| crystal | symmetry | system | functional | remark | result | lab value |
|---|---|---|---|---|---|---|
| ordered InP0.6Sb0.4 | C2 | neutral P_Sb, 40-atom cell | DD-RSH-CAM | - | computed widest gap near the Fermi level 0.651 eV; computed gap between filled and empty levels 0.651 eV | - |
| PdRb2O2 | Cmc2_1 | - | DFT (r2SCAN) | - | computed widest gap near the Fermi level 1.534 eV; computed gap between filled and empty levels 1.534 eV | - |
| InAl4As4Sb | R3m | - | DFT (LDA) | - | computed widest gap near the Fermi level 0.431 eV; computed gap between filled and empty levels 0.431 eV | - |
| InGaAl4As6 | P3m1 | neutral As-on-In antisite, 48-atom cell | r²SCAN0 | - | computed widest gap near the Fermi level 1.542 eV; computed gap between filled and empty levels 1.542 eV | - |
| SnHfS4 | C2/m | neutral Hf_i, 36-atom cell | r²SCAN+D3(BJ)-ATM | - | computed widest gap near the Fermi level 0.408 eV; computed gap between filled and empty levels 0.000 eV | - |
| PbB2Se4 | I422 | - | hybrid DFT (HSE06) | - | computed widest gap near the Fermi level 2.495 eV; computed gap between filled and empty levels 2.495 eV | - |
| HP-clinoenstatite MgSiO3 | - | - | PBEsol+U | - | computed widest gap near the Fermi level 4.600 eV; computed gap between filled and empty levels 4.600 eV | MgSiO3 (enstatite, Pbca): band gap 8.8 eV (300 K, normal-incidence specular reflectance) |
| chalcopyrite CuInS2 | I-42d | Ta substituting for Cu, 1 in 8 | hybrid DFT (HSE06) | doubtful: the moment doesn't fit the electron count, so bands are partly filled on this k-mesh | computed widest gap near the Fermi level 0.418 eV; computed gap between filled and empty levels 0.000 eV; net spin moment of the cell 1.75 μB; largest spin moment on one atom 0.917 μB | undoped CuInS2 (I-42d): band gap 1.5 eV (optical absorption and thermoreflectance) |
| TlIO4 | I4_1/a | neutral V_Tl, 24-atom cell | DFT (LDA) | - | computed widest gap near the Fermi level 1.903 eV; computed gap between filled and empty levels 0.000 eV | - |
| Ga7P6As | R3 | - | r²SCAN+rVV10 | - | computed widest gap near the Fermi level 1.803 eV; computed gap between filled and empty levels 1.803 eV | - |
| GaIn7Se5S3 | P3m1 | - | DD-r²SCANH | - | computed widest gap near the Fermi level 1.470 eV; computed gap between filled and empty levels 1.470 eV | - |
| MoW3Se3Te5 | Cm | Bi_Se (site 3 of 3), 1 in 6 | hybrid DFT (HSE06) | - | computed widest gap near the Fermi level 0.747 eV; computed gap between filled and empty levels 0.000 eV | - |
| anti-K2NiF4-type Bi2Ca4O | - | N_O, 1 in 5 | DFT (r2SCAN) | - | computed widest gap near the Fermi level 1.147 eV; computed gap between filled and empty levels 0.000 eV | - |
| Ga3InP2As2 | P3m1 | neutral P_As (next to 4 Ga), 32-atom cell | PBE0 | - | computed widest gap near the Fermi level 2.089 eV; computed gap between filled and empty levels 2.089 eV | - |
| Sn2CaSrO6 | Pmn2_1 | Cl_O (site 4 of 4), 1 in 24 | hybrid DFT (HSE06) | - | computed widest gap near the Fermi level 3.189 eV; computed gap between filled and empty levels 0.000 eV | - |
| LuYLa2O6 | R3 | - | B3PW91 | - | computed widest gap near the Fermi level 5.881 eV; computed gap between filled and empty levels 5.881 eV | - |